Computed values

## FrPrF4 (Pnma, orthorhombic)
r2SCAN+rVV10 results
remark: 4f moments left out
net magnetization: 0.0 Bohr magnetons per atom

## LaYO2 (P4mm, tetragonal)
r²SCAN results
formation energy per atom: -3.1 eV atom⁻¹

## PbAl2O4 (Ama2), (100) surface
r²SCAN results
surface energy: 1.1 J/m^2

## Zr4Co7Cu (R-3m)
r²SCAN results
formation energy per atom: -0.2 eV atom⁻¹

## GdIn6GaSe20 (P2_1, monoclinic)
r2SCAN+rVV10 results
shear modulus μ: 8 GPa
Young modulus: 20 GPa

## MgGeO3 (R3c)
HSEsol results
volume per atom: 9 A^3/atom
expt.: MgGeO3 (C2/c): volume 10.88 Å³/atom (293 K, diffraction)

## divanadium pentoxide (Pnma, orthorhombic), ion: H, by: interstitial, directions: 3
a learned potential (on structures that it relaxed and DFT didn't) results
E_m (H_i, 3D, MLIP): 0.89 eV

## Pb3HgRu4O14 (R-3m, rhombohedral)
r²SCAN results
density: 8.78 g/cm^3
energy above the lowest-energy combination of other phases: -2 meV/atom
cohesive energy: 4.49 eV atom⁻¹
DOS at the Fermi level: 0.29 per eV per atom

## LiZn2AlS4 (Pmn21)
r²SCAN results
volume per atom: 20 A^3/atom

## MgSc2Te4 (R-3m, rhombohedral)
r2SCAN+rVV10 results
volume per atom: 29 A^3/atom

## Cs2Na2SnSi11As10P2 (Pm, monoclinic)
r2SCANh results
calculated minimum vertical gap between the valence and conduction bands: 2.09 eV
density: 3.32 g/cm^3
energy above the lowest-energy combination of other phases: 17 meV/atom

## Rb2SnF4 (Pnma, orthorhombic)
r²SCAN results
bulk modulus K: 19 GPa

## Si39C41 (C2)
r2SCANh results
net magnetization: 0.0 Bohr magnetons per atom

## In2GaN3 (Cmc21)
G0W0 with spin-orbit coupling results
calculated energy gap: 1.3 eV

## YMg2Au (Cmcm, orthorhombic), (112) slab
r²SCAN results
E_vac − E_F: 3.8 eV

## Ba4O(O2)3 (P4mm, tetragonal), (103) slab
r²SCAN results
surface energy: 0.6 J/m^2

## Li2CuSbSe4 (I-42m)
r2SCAN+rVV10 results
calculated energy gap: 0.6 eV

## CaFe3Ti4O12 (Im-3, cubic)
HSE results
remark: the magnetic order is undecided
largest site-resolved magnetic moment: 3.43 Bohr magnetons
magnetisation μ_0M: 0.00 T
energy of the lowest non-ferromagnetic order relative to the ferromagnetic state: 0.0 meV per magnetic atom
expt.: ordered moment 3.78 μB (for Fe, 1.5 K, neutron powder diffraction)

## Ni4Ga2Ge5 (R-3m), (01-15) surface, no spin
GGA-PBEsol results
surface energy: 0.9 J/m^2

## Ca5Te3 (I4/mmm, tetragonal), compare: mixture
RPBE against the same mixture relaxed again results
E_RPBE(compound) − E_RPBE(competing-phase mixture): 86 meV/atom

## GaSbO4 (P21/c)
r2SCAN+rVV10 results
bulk modulus K: 212 GPa

## RbBa2VO5 (I4/mcm), (111) surface
r²SCAN results
surface energy: 0.6 J/m^2

## AgZnAuSiTe4 (I-4, tetragonal)
r²SCAN results
calculated energy gap: 0.7 eV

## aluminium antimonide (Pm-3n, cubic)
r2SCAN+rVV10 results
shear modulus μ: 18 GPa
Young modulus: 46 GPa
expt.: AlSb (F-43m): shear modulus 31.9 GPa, Young's modulus 83 GPa (polycrystal, 298 K)